Zr6Pd5Au [C2/m]
functional: r²SCAN
Bader partial charge averaged over Zr sites: 1.38 e
Bader partial charge averaged over Pd sites: -1.35 e
Bader partial charge averaged over Au sites: -1.57 e

TlIrOCl4 [C2/m]
functional: r2SCAN+rVV10
Fermi-level density of states g(EF) in the presence of SOC: 0.40 per eV per atom

Ba3FeTa2O9 [C2/m]
functional: r2SCAN+U
electron DOS mass mde: 0.89 m_e
conduction band effective density of states Nc at 300 K: 2.1e+19 per cm³
energy distance to the next-lowest conduction band with the same spin orientation: 0.10 eV
hole effective mass mh*: 8.2 m_e
valence-band density-of-states effective mass: 11 m_e
VB effective density of states at 300 K: 9.6e+20 per cm³

PdU2S4 [Fdd2]
functional: r²SCAN
VB effective density of states at 300 K: 1.1e+20 per cm³
E(VB) − E(VB−1) in the spin channel of the valence-band maximum: 0.14 eV
splitting between the highest spin-up and highest spin-down valence states: 0.11 eV

Sr2Au3In4Sn [P-4m2]
functional: r²SCAN
R at λ = 450 nm: 53 %
R at λ = 550 nm: 56 %
R at λ = 633 nm: 62 %
R at λ = 650 nm: 63 %

Sr3TeSe2 [P-3m1]
functional: r2SCAN+rVV10
hydrostatic pressure coefficient of the energy gap: -60.4 meV/GPa
calculated dE_g/d ln V: 2.59 eV
calculated derivative of the smallest direct gap with respect to ln V: 1.91 eV
bulk modulus: 42.9 GPa

Ir2Ga5 [C2/c]
functional: r²SCAN
single-crystal elastic constant C44: 74.1 GPa
single-crystal elastic constant C55: 79.4 GPa
single-crystal elastic constant C66: 68.8 GPa
single-crystal elastic constant C15: 17.1 GPa
single-crystal elastic constant C25: 14.8 GPa
single-crystal elastic constant C35: 43.1 GPa

Li4TaO5 [I4/m]
functional: r²SCAN
calculated band gap with SOC: 0.00 eV

CuNiS4 [C2/c]
functional: r2SCAN+rVV10
m(Cu): 0.18 μB
m(Ni): 0.28 μB

MnB4 [Pnnm]
functional: r²SCAN
remark: metallic, and in good metals electrons carry most of the heat
PBEsol Wiedemann-Franz electronic thermal conductivity κel at 300 K: 20 W/mK
ratio of bulk modulus to shear modulus: 1.06
longitudinal acoustic velocity: 11.8 km s⁻¹
transverse wave speed cT: 7.63 km s⁻¹
mean sound speed: 8.37 km s⁻¹
characteristic Debye temperature Θ: 1290 K
minimum lattice thermal conductivity κ_min: 4.0 W/mK
measured: MnB4 (monoclinic, P21/c): Debye temperature = 1095 K (calorimetric, thermal-relaxation calorimetry)

C12H9ClMnN8 [P-1]
functional: r2SCAN+rVV10
Vzz(Mn): -2.12 ×10²¹ V/m²
ηQ(Mn): 0.74
Mn quadrupolar coupling constant CQ (absolute value): 16.9 MHz
maximum manganese nuclear quadrupole resonance (NQR) frequency: 4.67 MHz
Vzz(Cl): 35.3 ×10²¹ V/m²
ηQ(Cl): 0.13

Cu2PdTe6 [P-31m]
functional: r2SCAN+rVV10
first-neighbor distance r(Cu–Te): 2.69 Å
first-neighbor distance r(Pd–Te): 2.70 Å

ScTiPt2Cu2Al2 [P-4m2]
functional: r²SCAN
bulk elastic modulus: 159 GPa

Y12Ni6Te [Im-3]
functional: r²SCAN
interband contribution to ε2 at 0.5 eV: 45
interband contribution to ε2 at 0.75 eV: 46
interband contribution to ε2 at 1 eV: 34
interband contribution to ε2 at 1.25 eV: 37
interband contribution to ε2 at 1.5 eV: 17
interband contribution to ε2 at 2 eV: 17

CsCeIn2Cl6 [R3]
functional: r2SCAN+U
Bader partial charge averaged over Cs sites: 0.89 e
Bader partial charge averaged over Ce sites: 2.09 e
Bader partial charge averaged over In sites: 0.80 e
Bader partial charge averaged over Cl sites: -0.76 e

Bi2AsP [R3m]
functional: r2SCAN+rVV10
ρλ along the worst axis: 131 ×10⁻¹⁶ Ω m²

KAsP2S6 [P21]
functional: r2SCAN+rVV10 shifted to the HSE06 gap
RI (long-wavelength limit): 2.38
optical permittivity ε_opt: 5.66
RI at 589 nm: 2.53
long-wavelength refractive-index anisotropy: 0.218
589 nm birefringence: 0.265
Abbe number: 12

Ca8Ir2Sn [C2]
functional: r²SCAN
N_3d(EF) of Ca in states/(eV·Ca atom): 0.34
N_5d(EF) of Ir in states/(eV·Ir atom): 0.18
N_5s(EF) of Sn in states/(eV·Sn atom): 0.017
N_5p(EF) of Sn in states/(eV·Sn atom): 0.66

RbCaH3 [Pm-3m]
functional: r²SCAN
energy offset between the first and second valence bands: 0.00 eV

MnV2TeO7 [P-1]
functional: r2SCAN+U
absolute local spin moment on Mn including SOC: 4.11 μB
absolute local spin moment on V including SOC: 0.81 μB
net μ_spin (SOC): 7.00 μB per formula unit

Mg3AsN [P4/mbm]
functional: r²SCAN
As 4s electron count per atom (filled states): 1.8
VBM-referenced center of mass of the occupied As 4s partial DOS: -10.38 eV
As 4p electron count per atom (filled states): 5.0
VBM-referenced center of mass of the occupied As 4p partial DOS: -2.15 eV
N 2p electron count per atom (filled states): 5.1
VBM-referenced center of mass of the occupied N 2p partial DOS: -2.98 eV

ThPuO4 [R-3m]
functional: r2SCAN+U
saturation magnetic polarisation Js: 0.56 T

TiNb2Zn [P4/mmm]
functional: r²SCAN
ħω_p (intraband, unscreened): 4.41 eV
unscreened plasma energy (minimum over polarisation directions): 4.19 eV
lowest plasmon energy: 16.78 eV
−ε1/ε2 at 633 nm: 0.01
solar-weighted absorptance of an optically thick sample: 36 %
T_lum (film thickness 10 nm): 18 %

NaBiSe2 [R-3m]
functional: r2SCAN+rVV10
E_form: -0.86 eV/atom